Calculated properties

GaNdSrGeO₆ [P2₁, no. 4] was studied in r2SCAN, where its formation energy equals -2.7 eV/atom.
ordered NaGa₀.₅Al₀.₅Sn₂ [P2₁, no. 4] was studied in HSE06, where its theoretical least direct gap equals 1.06 eV.
Within r2SCAN+rVV10, HgRaKAs [F4̄3m, no. 216] is found to have a density of 6.80 g/cm³ and a cohesive energy of 2.32 eV/atom.
CuSc₂N [P4/mmm, no. 123] was studied in r2SCAN, where its shear modulus equals 85 GPa and its Young's modulus equals 212 GPa.
Within r2SCAN, MoTaCN [Pmm2, no. 25] is found to have a bulk modulus of 357 GPa.
In experiments on ZnGeAs2 (I-42d), the thermal conductivity is 11 W/(m K) (300 K). chalcopyrite ZnGeAs2 [I-42d] (temperature: 300) was studied in r2SCAN, where its lattice thermal conductivity along c at 300 K by the Boltzmann equation in r2SCAN equals 20.13 W/(m K).
Within Boltzmann equation in r2SCAN, with Y's mass set to 138.9, LaY3O6 [Ia-3] (temperature: 300, mass of: Y, mass: 138.9) is found to have a share of the lattice thermal conductivity that is tunnelling between modes at 300 K by the Boltzmann equation in r2SCAN, with one element's mass changed of 9.00 %, a share of the heat-carrying phonons' scattering that is by four-phonon collisions at 300 K by the Boltzmann equation in r2SCAN, with one element's mass changed of 3.0 %, a free path beyond which half of the heat is carried at 300 K by the Boltzmann equation in r2SCAN, with one element's mass changed of 99.1 nm, a lattice thermal conductivity along a at 300 K by the Boltzmann equation in r2SCAN, with one element's mass changed of 7.59 W/(m K), a lattice thermal conductivity along b at 300 K by the Boltzmann equation in r2SCAN, with one element's mass changed of 7.59 W/(m K) and a lattice thermal conductivity along c at 300 K by the Boltzmann equation in r2SCAN, with one element's mass changed of 7.59 W/(m K).
Within r2SCAN, the (211) surface plane of Sn₃RuLa [Pm3̄n, no. 223] is found to have a surface energy of 1.1 J/m2.
InRb₂CsAs₂ [Ibam, no. 72] was studied in r2SCAN+rVV10, where its magnetic moment equals 0.0 μB/atom.
CuLuO₂ [P6₃/mmc, no. 194] was studied in r2SCAN, where its density equals 7.76 g/cm³, its energy above competing phases equals 31 meV/atom and its cohesive energy equals 6.05 eV/atom.
The (105) surface plane of titanium tetrafluoride [I4/mmm, no. 139] was studied in r2SCAN+rVV10 (remark: perhaps lowered by a distortion), where its surface energy equals 0.3 J/m2.
GaAl3As4 [P-43m] (temperature: 300) was studied in Boltzmann equation in PET-MAD, on a structure that the potential relaxed and DFT didn't, where its mean lattice thermal conductivity at 300 K by the Boltzmann equation in a learned potential equals 44.16 W/(m K), its lattice thermal conductivity in its best direction at 300 K by the Boltzmann equation in a learned potential equals 44.16 W/(m K), its lattice thermal conductivity in its worst direction at 300 K by the Boltzmann equation in a learned potential equals 44.16 W/(m K), its ratio of the best direction's lattice thermal conductivity to the worst's at 300 K by the Boltzmann equation in a learned potential equals 1.00, its mean lattice thermal conductivity with one isotope of each element at 300 K by the Boltzmann equation in a learned potential equals 44.81 W/(m K) and its mean width of the phonons, as a share of their frequency, at 300 K by the Boltzmann equation in a learned potential equals 0.40 %.
The (331) surface plane of Sn₂Ca₆NH [Fm3̄m, no. 225] was studied in r2SCAN (remark: may be polar), where its surface energy equals 0.9 J/m2.
V₂BrClF₄ [P2/m, no. 10] was studied in Boltzmann equation in r2SCAN+U+rVV10 (remark: without scattering by spins), where its lattice thermal conductivity in its worst direction at 300 K by the Boltzmann equation in r2SCAN+U equals 2.18 W/(m K), its ratio of the lattice thermal conductivity in r2SCAN+U with dispersion forces at 300 K in the best direction to that in the worst equals 2.2 and its mean lattice thermal conductivity at 300 K by the Boltzmann equation in r2SCAN+U equals 3.16 W/(m K).
Within r2SCAN, LiCa2Mg3 [P63/mmc] is found to have a volume of 28 Å³/atom.
Within PBEsol, Ga₂NbTi₈SbH₃ [P4/mmm, no. 123] is found to have a magnetic moment of 0.0 μB/atom.
Within r2SCAN+U, V₅Nb₃O₂₀ [P1, no. 1] is found to have a volume of 16 Å³/atom.
ordered Cd₀.₅Zn₀.₅SiAs₂ [I4̄, no. 82] was studied in HSE06, where its theoretical least direct gap equals 1.77 eV and its theoretical band gap with spin-orbit coupling equals 1.69 eV.
Within r2SCAN, Pt₃CaO₆ [C2/m, no. 12] is found to have a formation energy of -1.0 eV/atom.
Within PBEsol, Ta₄O [I4/mmm, no. 139] is found to have a volume of 15 Å³/atom.
Within anisotropic Eliashberg theory in r2SCAN, TaPt2 [Cmcm] is found to have a superconducting temperature by anisotropic Eliashberg theory in r2SCAN of 0.3 K.
Mo₃InS₃ [P6₃/m, no. 176] was studied in r2SCAN, where its formation energy equals -0.6 eV/atom.
Within r2SCANh, TiCo₃O₈ [P2₁/c, no. 14] is found to have a theoretical band gap of 0.0 eV.
Within DD-r2SCANH, Al₃MgSiP₅ [P2₁, no. 4] is found to have an excess of the least direct gap over the band gap by DD-r2SCANH of 0.00 eV.
In the lab, Cr2Zr (Fd-3m) shows a bulk modulus of 162 GPa (C15). cubic Laves phase Cr₂Zr was studied in PBEsol, where its bulk modulus equals 194 GPa.
Within DD-r2SCANH with spin-orbit coupling, Al₂Cs₂OSe₃ [P1̄, no. 2] is found to have a theoretical band gap of 5.1 eV.
Cd₂Sc₂O [P4/nmm, no. 129] was studied in r2SCAN+rVV10, where its density equals 5.92 g/cm³, its energy above competing phases equals 71 meV/atom, its cohesive energy equals 4.22 eV/atom and its states at Fermi level equals 0.33 per eV per atom.
Within AMSET without the carriers' screening of phonons (r2SCAN's bands fitted to HSE06's, with spin-orbit coupling), CdAsP [I2₁2₁2₁, no. 24] (temperature: 600, bands: hse06, carriers: holes, doping: 19) is found to have a mobility of holes at 600 K by AMSET of 32 cm²/(V s), a mobility of holes at 600 K by AMSET along the second-best axis of 27 cm²/(V s), a share of polar phonons in the pure crystal's scattering of holes at 600 K of 99 %, a rate at which polar phonons scatter holes in the pure crystal at 600 K of 96.2 per ps, a mobility with 10¹⁹ holes per cm³ at 600 K by AMSET of 29 cm²/(V s) and a conductivity with 10¹⁹ holes per cm³ at 600 K by AMSET of 47 S/cm.
The (202̄1) surface plane of NiAs-type PbPt was studied in r2SCAN, where its surface energy equals 0.8 J/m2.
Within HSE06, Bi₁₄O₂₄S [Cm, no. 8] (remark: without LO-TO splitting) is found to have a highest zone-center phonon of 1136 cm-1.
Within r2SCAN, WON [P21/c] is found to have a formation energy of -1.3 eV/atom.
Within HSE06, W₂SmCsO₈ [C2/c, no. 15] (remark: 4f levels left out) is found to have a theoretical least direct gap of 5.10 eV and a theoretical band gap with spin-orbit coupling of 5.03 eV.